Calculated properties

formula	space group	theory	result	lab value
monoclinic OsSbTe	P21/c	Boltzmann equation in r2SCAN+rVV10	ratio of coherence conductivity κc to total lattice thermal conductivity κL at 300 K (BTE with the r2SCAN functional) 0.35 %; κph anisotropy ratio (max/min, 300 K, r2SCAN-BTE) 1.15; smallest eigenvalue of the κL tensor at 300 K (r2SCAN-BTE) 20.67 W/(m K); mean relative phonon linewidth at 300 K (BTE, r2SCAN) 0.17 %; average κL at 300 K (BTE, r2SCAN) 22.19 W/(m K)	-
monoclinic K3LiIrO4	C2/c	Boltzmann equation in r2SCAN	ratio of coherence conductivity κc to total lattice thermal conductivity κL at 300 K (BTE with the r2SCAN functional) 20.23 %; r2SCAN average phonon linewidth-to-frequency ratio at 300 K 4.4 %	-
monoclinic AgZnInSe3	Cm	Boltzmann equation in r2SCAN+rVV10	ratio of coherence conductivity κc to total lattice thermal conductivity κL at 300 K (BTE with the r2SCAN functional) 7.74 %; κph anisotropy ratio (max/min, 300 K, r2SCAN-BTE) 1.26; smallest eigenvalue of the κL tensor at 300 K (r2SCAN-BTE) 1.26 W/(m K); mean relative phonon linewidth at 300 K (BTE, r2SCAN) 4.64 %; average κL at 300 K (BTE, r2SCAN) 1.38 W/(m K)	-
zinc-blende AlAs	F-43m	Boltzmann equation in r2SCAN	ratio of coherence conductivity κc to total lattice thermal conductivity κL at 300 K (BTE with the r2SCAN functional) 0.32 %; κph anisotropy ratio (max/min, 300 K, r2SCAN-BTE) 1.00; smallest eigenvalue of the κL tensor at 300 K (r2SCAN-BTE) 102.26 W/(m K); mean relative phonon linewidth at 300 K (BTE, r2SCAN) 0.28 %; average κL at 300 K (BTE, r2SCAN) 102.26 W/(m K); mean phonon thermal conductivity κph at 300 K and 20 nm grain size calculated with the r2SCAN functional 9.43 W/(m K)	thermal conductivity 84 W/(m K) (bulk, approximate value)
tetragonal AgGaS2	-	Boltzmann equation in r2SCAN+rVV10	ratio of coherence conductivity κc to total lattice thermal conductivity κL at 300 K (BTE with the r2SCAN functional) 14.00 %; κph anisotropy ratio (max/min, 300 K, r2SCAN-BTE) 1.14; smallest eigenvalue of the κL tensor at 300 K (r2SCAN-BTE) 0.85 W/(m K); mean relative phonon linewidth at 300 K (BTE, r2SCAN) 3.50 %; isotropically averaged lattice contribution to the thermal conductivity at 300 K (vdW-corrected r2SCAN) 0.90 W/(m K)	thermal conductivity 0.015 W/(cm K) (chalcopyrite)
orthorhombic UTiNb2O10	Fddd	Boltzmann equation in r2SCAN	ratio of coherence conductivity κc to total lattice thermal conductivity κL at 300 K (BTE with the r2SCAN functional) 33.00 %; κph anisotropy ratio (max/min, 300 K, r2SCAN-BTE) 1.52; smallest eigenvalue of the κL tensor at 300 K (r2SCAN-BTE) 2.09 W/(m K); mean relative phonon linewidth at 300 K (BTE, r2SCAN) 4.30 %; average lattice thermal conductivity at 300 K (r2SCAN) 2.71 W/(m K)	-
rhombohedral ScIn3S6	R3	Boltzmann equation in r2SCAN	ratio of coherence conductivity κc to total lattice thermal conductivity κL at 300 K (BTE with the r2SCAN functional) 8.82 %; κph anisotropy ratio (max/min, 300 K, r2SCAN-BTE) 1.19; smallest eigenvalue of the κL tensor at 300 K (r2SCAN-BTE) 2.60 W/(m K); r2SCAN average phonon linewidth-to-frequency ratio at 300 K 3.0 %; average κL at 300 K (BTE, r2SCAN) 2.77 W/(m K)	-
tetragonal Al2SnTe	I-42d	Boltzmann equation in r2SCAN+rVV10	ratio of coherence conductivity κc to total lattice thermal conductivity κL at 300 K (BTE with the r2SCAN functional) 0.83 %; κph anisotropy ratio (max/min, 300 K, r2SCAN-BTE) 1.16; smallest eigenvalue of the κL tensor at 300 K (r2SCAN-BTE) 16.60 W/(m K); mean relative phonon linewidth at 300 K (BTE, r2SCAN) 0.70 %; average κL at 300 K (BTE, r2SCAN) 18.36 W/(m K)	-
AgPN2	I-42d	Boltzmann equation in r2SCAN	ratio of coherence conductivity κc to total lattice thermal conductivity κL at 300 K (BTE with the r2SCAN functional) 2.36 %; κph anisotropy ratio (max/min, 300 K, r2SCAN-BTE) 1.03; smallest principal value of the lattice thermal conductivity tensor at 300 K calculated with the r²SCAN functional 14.7 W/(m K); mean relative phonon linewidth at 300 K (BTE, r2SCAN) 1.55 %; average κL at 300 K (BTE, r2SCAN) 14.91 W/(m K)	-
InGaN2	I-42d	Boltzmann equation in r2SCAN	ratio of coherence conductivity κc to total lattice thermal conductivity κL at 300 K (BTE with the r2SCAN functional) 0.47 %; κph anisotropy ratio (max/min, 300 K, r2SCAN-BTE) 1.06; smallest eigenvalue of the κL tensor at 300 K (r2SCAN-BTE) 60.64 W/(m K); mean relative phonon linewidth at 300 K (BTE, r2SCAN) 0.26 %; average lattice thermal conductivity at 300 K (r2SCAN) 63.0 W/(m K)	-
tetragonal BeSnSb2	I-42d	Boltzmann equation in r2SCAN+rVV10	ratio of coherence conductivity κc to total lattice thermal conductivity κL at 300 K (BTE with the r2SCAN functional) 0.40 %; κph anisotropy ratio (max/min, 300 K, r2SCAN-BTE) 1.14; smallest eigenvalue of the κL tensor at 300 K (r2SCAN-BTE) 18.41 W/(m K); mean relative phonon linewidth at 300 K (dispersion-corrected r2SCAN) 0.4 %; average κL at 300 K (BTE, r2SCAN) 20.17 W/(m K)	-
CuGa3As2Se2	P-4m2	Boltzmann equation in r2SCAN	ratio of coherence conductivity κc to total lattice thermal conductivity κL at 300 K (BTE with the r2SCAN functional) 0.95 %; κph anisotropy ratio (max/min, 300 K, r2SCAN-BTE) 1.69; smallest eigenvalue of the κL tensor at 300 K (r2SCAN-BTE) 7.34 W/(m K); mean relative phonon linewidth at 300 K (BTE, r2SCAN) 1.24 %; average lattice thermal conductivity at 300 K (r2SCAN) 10.69 W/(m K)	-
trigonal LaRhTeO6	P-31c	Boltzmann equation in r2SCAN+rVV10	ratio of coherence conductivity κc to total lattice thermal conductivity κL at 300 K (BTE with the r2SCAN functional) 4.33 %; κph anisotropy ratio (max/min, 300 K, r2SCAN-BTE) 1.36; smallest eigenvalue of the κL tensor at 300 K (r2SCAN-BTE) 6.09 W/(m K); mean relative phonon linewidth at 300 K (BTE, r2SCAN) 0.95 %; average κL at 300 K (BTE, r2SCAN) 7.57 W/(m K)	-
cubic SrLa2O4	Fd-3m	Boltzmann equation in r2SCAN	ratio of coherence conductivity κc to total lattice thermal conductivity κL at 300 K (BTE with the r2SCAN functional) 4.29 %; κph anisotropy ratio (max/min, 300 K, r2SCAN-BTE) 1.00; smallest eigenvalue of the κL tensor at 300 K (r2SCAN-BTE) 7.95 W/(m K); mean relative phonon linewidth at 300 K (BTE, r2SCAN) 2.62 %; average κL at 300 K (BTE, r2SCAN) 7.95 W/(m K)	-
tetragonal BaHfN2	P4/nmm	Boltzmann equation in r2SCAN	ratio of coherence conductivity κc to total lattice thermal conductivity κL at 300 K (BTE with the r2SCAN functional) 2.93 %; κph anisotropy ratio (max/min, 300 K, r2SCAN-BTE) 1.80; smallest eigenvalue of the κL tensor at 300 K (r2SCAN-BTE) 4.21 W/(m K); mean relative phonon linewidth at 300 K (BTE, r2SCAN) 1.72 %; average κL at 300 K (BTE, r2SCAN) 6.44 W/(m K)	-
chalcopyrite CuGaS2	I-42d	Boltzmann equation in r2SCAN	ratio of coherence conductivity κc to total lattice thermal conductivity κL at 300 K (BTE with the r2SCAN functional) 1.51 %; κph anisotropy ratio (max/min, 300 K, r2SCAN-BTE) 1.13; smallest eigenvalue of the κL tensor at 300 K (r2SCAN-BTE) 10.67 W/(m K); mean relative phonon linewidth at 300 K (BTE, r2SCAN) 2.78 %; average κL at 300 K (BTE, r2SCAN) 11.14 W/(m K)	thermal conductivity 9.3 W/(m K) (295 K)